Computed values

| Compound | Symmetry | Case | Theory | Remark | Result | experiment |
|---|---|---|---|---|---|---|
| In3GaP4 | R3m, No. 160 | neutral phosphorus monovacancy (VP) (site 3 of 8), 48-atom supercell | GGA-PBEsol | - | theoretical largest energy gap near the Fermi level 0.298 eV; theoretical energy separation between the highest filled and lowest empty states 0.000 eV | In0.75Ga0.25P (P63mc): band gap = 1.6 eV (nanostructure, 10 K, photoluminescence assigned to band-to-band emission) |
| Ga4Al3AsSb6 | Cm, No. 8 | silicon substituting for gallium (SiGa) (site 3 of 4), site fraction 1/12 | HSE | - | theoretical largest energy gap near the Fermi level 0.289 eV; theoretical energy separation between the highest filled and lowest empty states 0.000 eV | - |
| Tl3CO3F | P63/m | - | r²SCANh | - | theoretical largest energy gap near the Fermi level 3.602 eV; theoretical energy separation between the highest filled and lowest empty states 3.602 eV | - |
| NaAcFeH6 | P3m1, No. 156 | neutral hydrogen monovacancy (VH) (site 1 of 2), 27-atom supercell | r²SCAN | - | theoretical largest energy gap near the Fermi level 0.884 eV; theoretical energy separation between the highest filled and lowest empty states 0.884 eV | - |
| W2S3Te | - | selenium substituting for sulfur (SeS) (site 2 of 3) in a sheet, with 8.33% selenium | HSE | - | theoretical largest energy gap near the Fermi level 2.097 eV; theoretical energy separation between the highest filled and lowest empty states 2.097 eV | - |
| CdHgS2 | I-42d, No. 122 | zinc substituting for cadmium (ZnCd), site fraction 1/8 | M06-HF | - | theoretical largest energy gap near the Fermi level 5.791 eV; theoretical energy separation between the highest filled and lowest empty states 5.791 eV | - |
| Ga3AlP3As | Pm | - | HSE | - | theoretical largest energy gap near the Fermi level 1.972 eV; theoretical energy separation between the highest filled and lowest empty states 1.972 eV | - |
| perovskite YGaO3 | Pnma, No. 62 | zinc substituting for gallium (ZnGa), site fraction 1/8 | HSE | - | theoretical largest energy gap near the Fermi level 4.581 eV; theoretical energy separation between the highest filled and lowest empty states 0.757 eV; cell spin magnetic moment 1 Bohr magnetons; largest on-site spin moment 0.205 Bohr magnetons | - |
| rhombohedral Al4C3 | R-3m | Cr substituting for Al (4-fold site), 1 in 36 | GGA-PBEsol | doubtful: the moment doesn't fit the electron count, so bands are partly filled on this k-mesh | theoretical largest energy gap near the Fermi level 0.637 eV; theoretical energy separation between the highest filled and lowest empty states 0.000 eV | undoped Al4C3 (R-3m): band gap = 3.0 eV (approximate value) |
| CsRbY2Se4 | P-6m2, No. 187 | neutral yttrium monovacancy (VY), 32-atom supercell | DFT-LDA | - | theoretical largest energy gap near the Fermi level 1.532 eV; theoretical energy separation between the highest filled and lowest empty states 0.000 eV | - |
| Cu2ZrSSeTe | P-1, No. 2 | - | M11 | - | theoretical largest energy gap near the Fermi level 5.399 eV; theoretical energy separation between the highest filled and lowest empty states 5.399 eV | - |
| Hf2GeSiO8 | Cmmm, No. 65 | neutral oxygen monovacancy (VO) (next to 1 Ge, 1 Hf and 1 Si), 24-atom supercell | LC-ωPBE | - | theoretical largest energy gap near the Fermi level 8.126 eV; theoretical energy separation between the highest filled and lowest empty states 8.126 eV | - |
| chalcopyrite cadmium germanium phosphide | - | platinum substituting for cadmium (PtCd), site fraction 1/10 | WC | - | theoretical largest energy gap near the Fermi level 0.349 eV; theoretical energy separation between the highest filled and lowest empty states 0.349 eV | undoped CdGeP2 (chalcopyrite, I-42d): band gap = 1.8 eV (298 K) |
| manganese carbodiimide | R-3m, No. 166 | - | HSE | - | theoretical largest energy gap near the Fermi level 3.360 eV; theoretical energy separation between the highest filled and lowest empty states 3.360 eV; largest on-site spin moment 4.522 Bohr magnetons | band gap = 3.4 eV (powder, 295 K, N K-edge X-ray emission and absorption) |
| Sc4GeO8 | C2/m, No. 12 | neutral oxygen monovacancy (VO) (next to 2 Ge and 1 Sc), 26-atom supercell | DFT-LDA | - | theoretical largest energy gap near the Fermi level 2.132 eV; theoretical energy separation between the highest filled and lowest empty states 2.132 eV | - |
| chromium oxide trifluoride | P41, No. 76 | vanadium substituting for chromium, site fraction 1/8 | GGA-PBEsol | doubtful | theoretical largest energy gap near the Fermi level 1.885 eV | - |